PET-MAD-S 1.6 (machine-learned potential) gives Zr3Mo3C2N4 (space group P3m1, no. 156) an elastic stiffness constant C44 of 164.4 GPa, a ν_H of 0.258, a longitudinal acoustic velocity (polycrystalline average) of 7.724 km s⁻¹, an aggregate shear-wave velocity V_S of 4.409 km s⁻¹ and a θ_D from the mean sound velocity of 646.2 K.
PET-OMAD-S (machine-learned potential) predicts that Ga5Al3N3As5 (space group P3m1, no. 156) has an elastic stiffness constant C44 of 37.24 GPa.
PET-OMat-S (machine-learned potential) predicts that GeSi2 (space group P3m1) has an elastic stiffness constant C44 of 50.60 GPa.
r²SCAN+D3(BJ) predicts that body-centered cubic metallic lithium has an elastic stiffness constant C44 of 10.80 GPa and a ν_H of 0.359. Experiment gives it a C44 of 8.8 GPa (300 K) and a Poisson's ratio of 0.359 (bcc).
PET-OMat-S (machine-learned potential) predicts that Ga2PSb (space group P-4m2) (on the lattice of In2PSb) has an elastic stiffness constant C44 of 27.92 GPa, a ν_H of 0.007, a longitudinal acoustic velocity (polycrystalline average) of 3.613 km s⁻¹, an aggregate shear-wave velocity V_S of 2.545 km s⁻¹ and a θ_D from the mean sound velocity of 260.9 K.
MACE-MPA-0 (machine-learned potential) gives AlGa2N2As (space group I-4m2, no. 119) (remark: doubtful: it relaxed to a cell whose proportions differ from the given one's by over 8%) an elastic stiffness constant C44 of 37.68 GPa.
DFT (PBEsol) predicts that L12 NbRu3 (space group Pm-3m, no. 221) has an elastic stiffness constant C44 of 187.3 GPa, a ν_H of 0.286, a longitudinal acoustic velocity (polycrystalline average) of 6.551 km s⁻¹, an aggregate shear-wave velocity V_S of 3.584 km s⁻¹ and a θ_D from the mean sound velocity of 490.5 K.
PET-MAD-S 1.6 (machine-learned potential) predicts that Hg2AsI (space group R3m, no. 160) has an elastic stiffness constant C44 of 2.86 GPa and a ν_H of 0.370.
DFT (PBE) gives AgPb (space group Pm-3m, no. 221) an elastic stiffness constant C44 of 12.57 GPa and a ν_H of 0.440.
DFT (PBEsol) predicts that fluorite-type AuIn2 has an elastic stiffness constant C44 of 24.99 GPa.
DFT (PBEsol) predicts that PbSi11 (space group P3m1) has an elastic stiffness constant C44 of 37.05 GPa.
PET-OMat-S (machine-learned potential) predicts that TaZrC2 (space group R-3m, no. 166) (at the lattice parameters of TaNbC2) has an elastic stiffness constant C44 of 254.4 GPa, a ν_H of 0.240, a longitudinal acoustic velocity (polycrystalline average) of 7.529 km s⁻¹, an aggregate shear-wave velocity V_S of 4.401 km s⁻¹ and a θ_D from the mean sound velocity of 646.8 K.
MACE-MPA-0 (machine-learned potential) gives Sr2ZrTaO6 (space group P4/mmm, no. 123) an elastic stiffness constant C44 of 57.90 GPa, a ν_H of 0.300, a longitudinal acoustic velocity (polycrystalline average) of 6.385 km s⁻¹, an aggregate shear-wave velocity V_S of 3.415 km s⁻¹ and a θ_D from the mean sound velocity of 470.8 K.
PBE+D3 predicts that BiSbSe3 (space group R3m, no. 160) has an elastic stiffness constant C44 of 22.81 GPa.
DFT (PBE) predicts that wurtzite InSb (space group P63mc) (remark: doubtful) has an elastic stiffness constant C44 of 15.32 GPa, a ν_H of 0.285, a Vickers hardness H_V from an empirical formula of 2.765 GPa, a longitudinal acoustic velocity (polycrystalline average) of 3.364 km s⁻¹, an aggregate shear-wave velocity V_S of 1.845 km s⁻¹ and a θ_D from the mean sound velocity of 184.6 K. Experiment gives InSb (F-43m) a Knoop hardness of 2.16 GPa, a longitudinal speed of sound of 3.66 km/s (298 K) and a transverse speed of sound of 1.91 km/s (293 K). Experiment gives InSb (sphalerite, F-43m) a Poisson's ratio of 0.27. Experiment gives InSb (zincblende, F-43m) a Debye temperature of 200 K (from elastic constants).
MACE-MPA-0 (machine-learned potential) gives Al2NP (space group P-4m2, no. 115) an elastic stiffness constant C44 of 79.84 GPa, a ν_H of 0.318, a Vickers hardness H_V from an empirical formula of 7.933 GPa, a longitudinal acoustic velocity (polycrystalline average) of 8.406 km s⁻¹, an aggregate shear-wave velocity V_S of 4.346 km s⁻¹ and a θ_D from the mean sound velocity of 590.4 K.